Calculated properties

We ran SevenNet-l3i5 (machine-learned potential) on spinel CdAl2O4 in Fd-3m and found that its ΔEf is -2.44 eV per atom. Experiment gives it a formation enthalpy of -2.838 eV/atom (298 K, Kubaschewski's thermochemical tables). We ran rev-vdW-DF2 on V2SeTe3 in #156 (with the lattice vectors of Mo2SeTe3) and found that its magnetization M is 0.28 Bohr magnetons per atom. When MgCu2-type ZrV2 ((001)-plane biaxial strain: -1.2%) is calculated with r²SCAN, the electronic density of states near the Fermi level (within about 0.2 eV) is 2.043 states/eV per atom, the strain energy per atom is -0.064 meV atom⁻¹ and the average in-plane stress (σxx + σyy)/2 (tensile > 0) is 0.085 GPa. When gallium antimonide (-1.6% axial strain in the [001] direction) is calculated with LDA, the density is 5.758 g/cm3, the average nearest-neighbor distance is 2.618 Å, the shortest Ga nearest-neighbour distance is 2.618 Å, the longest Ga bond length in the first coordination shell is 2.618 Å and the average lateral strain is 0.523 %. In experiments on unstrained GaSb (F-43m), the density is 5.619 g/cm³ (single crystal, 293 K). We ran PBE on PdNiSi4 in #166 and found that its electronic density of states near the Fermi level (within about 0.4 eV) is 0.295 states/eV per atom. We ran PBEsol+D3(BJ) on SrPbCl4 in #129 (remark: doubtful: it includes the strain energy of another functional's geometry) and found that its ΔEf is -1.82 eV per atom. When BaSrHfZrO6 in #131 is calculated with PBEsol, the density is 6.890 g/cm3, the average nearest-neighbor distance is 2.241 Å, the cell parameter a is 5.861 Å and the lattice parameter c is 8.288 Å. We ran MACE-MPA-0 (machine-learned potential) on YScTa2O8 in #5 ((001)-plane biaxial strain: +1.5%, cell clamped out of plane) and found that its strain energy per atom is 5.355 meV atom⁻¹ and its average in-plane stress (σxx + σyy)/2 (tensile > 0) is 4.544 GPa. When P3-type NaVS2 is calculated with r²SCAN (remark: doubtful: it includes the strain energy of another functional's geometry), the ΔEf is -1.33 eV per atom. We ran HSE06@PBE on chalcopyrite silver aluminum selenide in #122 (6 GPa) and found that its calculated direct gap Eg,dir is 2.414 eV. As measured, AgAlSe2 (I-42d) at ambient pressure has a band gap of 2.7 eV (powder, diffuse reflectance). When SiC7 in #215 ((001)-plane biaxial strain: +2.4%) is calculated with PBEsol, the calculated direct gap Eg,dir is 2.185 eV. We ran HSE06 on Ba2HfRuO6 in #225 (+1.5% axial strain in the [001] direction) and found that its magnetization M is 0.20 Bohr magnetons per atom. We ran r²SCAN+D3(BJ) on W5S6Se4 in #8 ((001)-plane biaxial strain: -2.4%) and found that its cell volume per atom is 18.4 Å3/atom. We ran PBE on TaNbP2 in #187 and found that its frequency of the lowest Γ-point optical mode (negative values denote imaginary frequencies) is 182.8 1/cm. When Fe2Co2MnNi in #123 (with the lattice vectors of Fe2Co2PtNi) is calculated with AM05, the magnetization M is 2.20 Bohr magnetons per atom. We ran PBE on SrTi2ZrO6 in P4/mmm (at 4 GPa) and found that its electronic density of states near the Fermi level (within about 0.2 eV) is 0.471 states/eV per atom.